Calculations on CaZnFe4O8 (R3m, no. 160) with r2SCAN yield a largest atomic moment of 3.84 μB, a magnetisation of 0.74 T and a lead of parallel spins over the best other order of -194 meV per magnetic atom. With r2SCAN+U, we obtain for Ba2CoPtO6 (C2/m, no. 12) a largest atomic moment of 0.92 μB, a magnetisation of 0.00 T and a lead of parallel spins over the best other order of -4.1 meV per magnetic atom. Calculations on RbMnFeS3 (Ama2, no. 40) with r2SCAN yield a largest atomic moment of 3.65 μB, a magnetisation of 0.00 T and a lead of parallel spins over the best other order of -414 meV per magnetic atom. With r2SCAN, we obtain for Cm3Pd2Ga5Al4 (Immm, no. 71) (remark: the magnetic order is undecided) a largest atomic moment of 7.01 μB, a magnetisation of 0.97 T, a size of the spin polarisation at Fermi level of 9 % and a lead of parallel spins over the best other order of 2 meV per magnetic atom. As measured, Sr3Fe2O5Br2 (I4/mmm) has an ordered moment of 4.08 μB (for Fe, 4 K, neutron powder diffraction). With r2SCAN+U, we obtain for Sr3Fe2O5Br2 (I4/mmm, no. 139) a largest atomic moment of 3.75 μB, a magnetisation of 0.00 T and a lead of parallel spins over the best other order of -295 meV per magnetic atom. As measured, NaCrS2 (R-3m) has an ordered moment of 2.48 μB (for Cr, powder neutron diffraction). With PBE, we obtain for NaCrS2 (R3m, no. 160) a largest atomic moment of 2.66 μB, a magnetisation of 0.00 T and a lead of parallel spins over the best other order of -9 meV per magnetic atom. With r2SCAN, we obtain for GdFe4Ga2Al6 (Immm) a largest atomic moment of 7.18 μB, a magnetisation of 0.01 T, a size of the spin polarisation at Fermi level of 45 % and a lead of parallel spins over the best other order of -15.5 meV per magnetic atom. With r2SCAN, we obtain for LiAg2F4 (I4/mcm, no. 140) a largest atomic moment of 0.50 μB, a magnetisation of 0.00 T and a lead of parallel spins over the best other order of -5 meV per magnetic atom. With r2SCAN+U+rVV10, we obtain for Li2MoBr6 (R-3, no. 148) a largest atomic moment of 1.65 μB, a magnetisation of 0.10 T and a lead of parallel spins over the best other order of 3 meV per magnetic atom. Calculations on La3FeSb6 (C2, no. 5) with r2SCAN yield a largest atomic moment of 2.89 μB, a magnetisation of 0.00 T, a size of the spin polarisation at Fermi level of 0.0 % and a lead of parallel spins over the best other order of -122.2 meV per magnetic atom. With r2SCAN, we obtain for Mn4Bi3Sb (P-6m2, no. 187) a largest atomic moment of 4.10 μB, a magnetisation of 0.96 T, a size of the spin polarisation at Fermi level of 16 % and a lead of parallel spins over the best other order of 28 meV per magnetic atom. With r2SCAN+U, we obtain for BaMnO2 (P21/c, no. 14) a largest atomic moment of 3.92 μB, a magnetisation of 0.00 T and a lead of parallel spins over the best other order of -69 meV per magnetic atom. Calculations on CuMn3O4 (R3m) with r2SCAN yield a largest atomic moment of 3.71 μB, a magnetisation of 0.00 T, a size of the spin polarisation at Fermi level of 0.0 % and a lead of parallel spins over the best other order of -101 meV per magnetic atom. With HSE06, we obtain for AgUF6 (P42/mcm, no. 132) a largest atomic moment of 0.85 μB, a magnetisation of 0.00 T and a lead of parallel spins over the best other order of -2 meV per magnetic atom. Calculations on Cr3O4(OH)2 (Cm, no. 8) with r2SCAN yield a largest atomic moment of 2.27 μB, a magnetisation of 0.99 T, a size of the spin polarisation at Fermi level of 100 % and a lead of parallel spins over the best other order of 5 meV per magnetic atom. In the lab, NaMnCrF6 (phase not stated) shows a saturation moment per atom of 0.67 μB (4.2 K). Calculations on NaMnCrF6 (R3, no. 146) with PBE yield a largest atomic moment of 4.11 μB, a magnetisation of 0.75 T and a lead of parallel spins over the best other order of 8 meV per magnetic atom. With PBE, we obtain for GdPtSi (P63/mmc, no. 194) a largest atomic moment of 6.96 μB, a magnetisation of 0.00 T, a size of the spin polarisation at Fermi level of 0.0 % and a lead of parallel spins over the best other order of -5 meV per magnetic atom. With r2SCAN+U, we obtain for CrTiTaO6 (P42nm) a largest atomic moment of 2.43 μB, a magnetisation of 0.00 T and a lead of parallel spins over the best other order of -2 meV per magnetic atom. Calculations on Co3Ni2Rh (C2/m, no. 12) with r2SCAN+rVV10 yield a largest atomic moment of 2.03 μB, a magnetisation of 1.39 T, a size of the spin polarisation at Fermi level of 72 % and a lead of parallel spins over the best other order of 112 meV per magnetic atom. With r2SCAN+rVV10, we obtain for Tl2CoBr4 (P21/m) a largest atomic moment of 2.46 μB, a magnetisation of 0.00 T and a lead of parallel spins over the best other order of -3 meV per magnetic atom. Calculations on Ca4FeO5 (Cm, no. 8) with r2SCAN+U yield a largest atomic moment of 3.34 μB, a magnetisation of 0.00 T and a lead of parallel spins over the best other order of -131.2 meV per magnetic atom. With r2SCAN, we obtain for CuNiF6 (R-3, no. 148) (remark: the magnetic order is undecided) a largest atomic moment of 1.04 μB and a magnetisation of 0.13 T. Calculations on Mn2NiGa martensite (I-4m2, no. 119) with r2SCAN+rVV10 yield a largest atomic moment of 3.57 μB, a magnetisation of 0.19 T, a size of the spin polarisation at Fermi level of 9 % and a lead of parallel spins over the best other order of -194 meV per magnetic atom. With r2SCAN+U, we obtain for SrMoF4 (I4/mcm, no. 140) (remark: the magnetic order is undecided) a largest atomic moment of 2.26 μB, a magnetisation of 0.49 T and a lead of parallel spins over the best other order of 0.0 meV per magnetic atom.